DFT results

Task: estimate the r2SCAN meta-GGA result for NiAu₂Zn₃ (P4/mmm, tetragonal).
Answer: bulk elastic modulus 143 GPa

Task: estimate the SevenNet-0 (machine-learned potential) result for La₃N₂S (P3̄m1, trigonal).
Answer: bulk elastic modulus 100 GPa

Task: estimate the PET-OMat-S (machine-learned potential) result for ordered InGaS₂.₅Se₀.₅ (C2, monoclinic).
Answer: bulk elastic modulus 71 GPa

Q: What does DFT (PBEsol) give for RuNi₂Cu (P6̄m2, hexagonal)?
A: The bulk elastic modulus is 232 GPa.

Task: estimate the PET-OMAD-S (machine-learned potential) result for SrPd₂Al (P6₃/mmc, hexagonal).
Answer: bulk elastic modulus 58 GPa

Task: estimate the r2SCAN meta-GGA result for YSc₃BiTe₃ (Amm2, orthorhombic).
Answer: bulk elastic modulus 64 GPa

Task: estimate the PET-OMat-S (machine-learned potential) result for BaAs₂Te₂Se₆ (P1̄, triclinic).
Answer: bulk elastic modulus 13 GPa

Task: estimate the DFT (PBEsol) result for Ir2NiGe4 (C2/m).
Answer: bulk elastic modulus 128 GPa

Q: What does MACE-MPA-0 (machine-learned potential) give for Sc₂Hf₂N₃ (C2/m, monoclinic)?
A: The bulk elastic modulus is 175 GPa.

Task: estimate the DFT (PBEsol) result for AgZnGaS₃ (Cm, monoclinic).
Answer: bulk elastic modulus 74 GPa

Q: What does PET-OMat-S (machine-learned potential) give for Rb₂NaRhCl₆ (P3̄m1, trigonal)?
A: The bulk elastic modulus is 8 GPa.

Task: estimate the PET-OMAD-S (machine-learned potential) result for BaMgAuGa₂ (Imm2, orthorhombic).
Answer: bulk elastic modulus 53 GPa

Q: What does r2SCAN meta-GGA give for Al2BPAs2 (P3m1)?
A: The bulk elastic modulus is 88 GPa.

Q: What does DFT (PBEsol) give for ScZrN2 (R-3m)?
A: The bulk elastic modulus is 240 GPa.

Task: estimate the DFT (PBEsol) result for Li₃BrI₂ (Imm2, orthorhombic).
Answer: bulk elastic modulus 17 GPa

Q: What does SevenNet-l3i5 (machine-learned potential) give for Ag₇AuSn (Imm2, orthorhombic)?
A: The bulk elastic modulus is 86 GPa.

Q: What does PET-MAD-S 1.6 (machine-learned potential) give for CuAgAl₂S₃Te (P1, triclinic)?
A: The bulk elastic modulus is 63 GPa.

Task: estimate the r2SCAN meta-GGA result for NiAs-type ZrTe (P63/mmc).
Answer: bulk elastic modulus 99 GPa

Q: What does PBEsol+D3(BJ)-ATM give for BeSiP₂ (I4̄2d, tetragonal)?
A: The bulk elastic modulus is 103 GPa.

Task: estimate the MACE-MPA-0 (machine-learned potential) result for V₅InC₂ (Immm, orthorhombic).
Answer: bulk elastic modulus 217 GPa

Task: estimate the SevenNet-l3i5 (machine-learned potential) result for RuCo₂Ni (P6̄m2, hexagonal).
Answer: bulk elastic modulus 195 GPa

Task: estimate the r2SCAN meta-GGA result for Li₂MgCoF₆ (R3, rhombohedral).
Answer: bulk elastic modulus 82 GPa

Q: What does DFT-LDA give for Te (C2)?
A: The bulk elastic modulus is 39 GPa.
In the lab, Te (P3121) shows a bulk modulus of 24 GPa.

Task: estimate the r2SCAN meta-GGA result for Ti3SiO8 (Immm).
Answer: bulk elastic modulus 248 GPa

Task: estimate the HSE06 hybrid DFT result for SrPbZr₃O₈ (Cm, monoclinic).
Answer: bulk elastic modulus 100 GPa

Task: estimate the r2SCAN meta-GGA result for barium metaantimonate (P3̄1m, trigonal).
Answer: bulk elastic modulus 97 GPa

Q: What does SevenNet-l3i5 (machine-learned potential) give for SrAg₂GeS₄ (Pmn2₁, orthorhombic)?
A: The bulk elastic modulus is 43 GPa.

Task: estimate the EAM (force field) result for Ti₃Mo₂Pt (P4/mmm, tetragonal).
Answer: bulk elastic modulus 174 GPa

Task: estimate the DFT (PBEsol) result for Sc₅PdGa₄ (P4/mmm, tetragonal).
Answer: bulk elastic modulus 91 GPa

Task: estimate the r2SCAN meta-GGA result for ordered Ti₂Mo₀.₅W₀.₅P₂ (P4/m, tetragonal).
Answer: bulk elastic modulus 184 GPa

Task: estimate the HSE06 hybrid DFT result for LuSc₃C₂F₄ (Cm, monoclinic).
Answer: bulk elastic modulus 53 GPa

Q: What does optPBE-vdW give for rock-salt YTe (Fm-3m)?
A: The bulk elastic modulus is 62 GPa.
Experimentally, it has a bulk modulus of 67 GPa (powder, high-pressure energy-dispersive XRD).